At the PBE+D3(BJ) level, Cl substituting for Se in SnSSe (space group P3m1) (under -1.2% of biaxial strain in the (0001) plane, 1 in 9) shows a theoretical maximum bandgap in the neighbourhood of the Fermi energy of 0.745 eV and a theoretical highest occupied to lowest unoccupied eigenvalue gap of 0.000 eV. In experiments on SnSSe (alloy, P-3m1), the band gap is 1.59 eV (nanostructure, diffuse reflectance). According to GGA-PBEsol, Li7Sn2 (space group Cmmm) has a lattice constant a of 9.727 Å, a b-axis length of 13.69 Å, a length of lattice vector c of 4.661 Å, a theoretical density of 3.061 g/cm^3, a mean nearest-neighbour distance of 2.720 Å and a minimum atomic pair distance r_min of 2.660 Å. When it is measured, a = 9.8, b = 13.8, c = 4.75 Å (diffraction, on the paper's own axes) and the density is 2.99 g/cm³ (orthorhombic, directly measured density). According to GGA-PBEsol, the (110) surface of ScTaGe4 (space group F222) (6.6 Å film) has a theoretical VBM–CBM gap of 0.00 eV. According to GGA-PBE, the (110) surface of chalcopyrite CuInSe2 (space group I-42d) (8.3 Å film) has a surface energy of 0.31 J m-2. At the GGA-PBEsol level, a neutral missing Pd atom (v(Pd)) (next to 4 S) in PdSeS (space group P2_1/c) (24-atom cell, from the pure elements) shows a ΔEf of 1.43 eV. At the LDA level, Fe2CoRh (space group Fm-3m) (remark: doubtful: it includes the strain energy of another functional's geometry) shows a formation energy referenced to the Pm-3m phases of FeRh and FeCo of 32.91 meV per atom. At the HSE06@PBE level, a slab model of the (110) surface of MgO (about 7 Å thick) shows an electron affinity (EA) of 2.43 eV. At the GGA-PBEsol level, the (11-20) surface of Zn3SSe2 (space group P3m1) (8.0 Å film) shows an E_vac − E_VBM of 5.88 eV. According to GGA-PBE, a sheet of Cr2Si2Te5S has a largest local magnetic moment (spin contribution) of 2.898 μ_B. At the PBE+rVV10L level, PbSiGe2 (space group R3m) shows a DOS within ~0.2 eV of EF of 0.139 states/eV per atom. According to PET-MAD-S 1.6 (machine-learned potential), SnSiGe2 (space group I2_12_12_1) has a formation energy referenced to the P-4m2 phases of SiGe3 and Sn3Si of 22.63 meV per atom. According to r2SCAN+D4, a sheet of AlSe (space group C2/m) (2 layers) has a cleavage energy Ecl of 0.19 J m-2. At the PBE0@PBE level, Zn6S5Se (space group P-4m2) shows a theoretical VBM–CBM gap of 3.85 eV. At the GGA-PBE level, N-site O (O(N)) (next to 4 Ga) in GaAlNP (space group P3m1) (under +0.8% of biaxial strain in the (0001) plane, 25% O) shows a lattice constant a of 3.548 Å, a length of lattice vector c of 11.67 Å, an average nearest-neighbor distance at the 4-coordinate dopant site of 2.101 Å and a relative change in volume per atom of 0.122 %. According to GGA-PBE, the (100) surface of TiWO5 (space group Pmn2_1) (7.6 Å film) has an electron affinity (EA) of 4.70 eV. According to r²SCAN, the (010) surface of TiNbGe4 (space group Amm2) (5.6 Å film) has a DOS within ~0.2 eV of EF of 0.733 states/eV per atom. At the LDA level, the (111) surface of W (space group Im-3m) (10.1 Å film) shows a DOS within ~0.2 eV of EF of 0.586 states/eV per atom. According to LDA, the (001) surface of fcc Li (6.5 Å film) (remark: doubtful: it includes the strain energy of another functional's geometry) has a surface energy of 0.59 J m-2. At the MACE-MPA-0 (machine-learned potential) level, GaAlO3 (space group Cm) shows a volume per atom of 10.3 A^3/atom. At the GGA-PBEsol level, Pb-site Ta (Ta(Pb)) in PbSi3C4 (space group P3m1) (1 in 4) (remark: doubtful: it includes the strain energy of another functional's geometry) shows an energy of substitution of -3.52 eV. At the r²SCAN level, GeSi2C2Sn (space group P3m1) shows a DOS within ~0.4 eV of EF of 0.089 states/eV per atom. According to r²SCAN, Cd substituting for Cu in Cu2ZnGeTe4 (space group I-42m) (1 in 8) has an energy of substitution of -0.10 eV. At the PET-OMAD-S (machine-learned potential) level, the (0001) surface of hcp Fe (space group P6_3/mmc) (9.5 Å film) shows a surface energy of 2.80 J m-2. Experiment gives Fe (δ, Im-3m) a mean surface energy of 2.22 J/m² (high temperature, printed temperature unit doubtful). At the r2SCAN+rVV10 level, a neutral missing B atom (v(B)) in BP (space group P6_3/mmc) (48-atom cell) shows a net μ_spin per cell of 2.999 μ_B and a largest local magnetic moment (spin contribution) of 0.221 μ_B. At the GGA-PBE level, neutral Nb on the P site (Nb(P)) (next to 2 Nb and 4 Ta) in TaNbP2 (space group Imm2) (36-atom cell, from the pure elements) shows a ΔEf of 4.98 eV. According to LDA, Cs2MgAsI (space group Cc) has a volume per atom of 39.8 A^3/atom. According to GGA-PBEsol, CdCu3S4 (space group P3m1) has a DOS within ~0.4 eV of EF of 0.644 states/eV per atom. According to GGA-PBE, Ag2CuSn (space group Pmm2) has a lattice constant a of 4.718 Å, a b-axis length of 5.988 Å and a length of lattice vector c of 5.074 Å. At the WC level, the (10-10) surface of In6AsP2Sb3 (space group P31m) (13.4 Å film) (remark: doubtful: it includes the strain energy of another functional's geometry) shows a surface energy of 0.39 J m-2. At the SevenNet-l3i5 (machine-learned potential) level, the (110) surface of MgIr2Si (space group Fm-3m) (4.2 Å film) shows a surface energy of 1.21 J m-2. At the PBE+D3(BJ) level, HfPtS2Te2 (space group Pm) shows an average interlayer spacing of 6.012 Å. According to PBEsol+D3, a 2D sheet of As2Se3 (space group C2/m) (3 layers) has an electron affinity (EA) of 4.33 eV.